DFT results

CdCu2Zn2Se5 [R3m] was studied in DFT (r2SCAN), where its minimum optical phonon frequency ω_min at the Γ point (imaginary modes negative) equals 27.52 cm-1. zinc telluride [P6₄22, #181] was studied in WC (remark: without LO-TO splitting), where its highest optical phonon frequency at Γ equals 217 cm-1. In experiments on ZnTe (zinc blende, F-43m), the highest zone-centre phonon is 177 cm⁻¹ (single crystal, 300 K, off-resonance Raman).